Calculated properties

crystal  space group  case  experiment  functional  remark  result
RbNaI2O6  Pm  -  -  r2SCAN+rVV10  -  mean electron effective mass 0.48 m_e
In5Sb3Se3  Pmm2  -  -  r2SCAN  doubtful: the gap is so narrow that the bands may be inverted  hole mass (harmonic mean over directions) 0.116 m_e
BaInCu2  R3m  -  -  HSE06  -  density of states within about 0.2 eV of the Fermi level 0.493 states/eV per atom; mean Fermi velocity 5.762 10⁵ m/s; elastic constant C11 73.26 GPa; elastic constant C12 28.89 GPa; elastic constant C13 22.02 GPa; elastic constant C33 65.15 GPa
ScGaCo2  I4/mmm  -  -  PET-OMat-S (machine-learned potential)  -  volume 13.3 Å³/atom
AgAlTe2 (silver aluminum telluride)  P42/m  -  AgAlTe2 (I-42d): volume = 29.31 Å³/atom (diffraction)  TPSS  -  volume 38.1 Å³/atom
ordered CdS0.75Te0.25  Pm  -  -  HSE06  -  formation energy -0.71 eV/atom
Pb3GeO8  P-4m2  -  -  LDA  doubtful: it includes the strain energy of another functional's geometry  formation energy -1.17 eV/atom
YSc2InN  P4/mmm  -  -  r2SCAN+D3(BJ)-ATM  -  volume 19.1 Å³/atom
Cd3HgSTe3  Pm  -  -  optB86b-vdW  doubtful: the gap is so narrow that the bands may be crossed or inverted  computed smallest direct gap 0.015 eV
ordered CaS0.5Se0.5  P4/mmm  -  -  optB88-vdW  -  computed band gap 2.35 eV
Ga6P2AsSb3  P3m1  +3.6% uniaxial strain along [0001], other dimensions held  -  r2SCAN  -  energy relative to the unstrained cell 12.77 meV/atom; uniaxial stress, positive in tension 4.448 GPa
CsMgBeI5  P1  -  -  HSE06+BSE  -  refractive index at 589 nm with excitons 2.044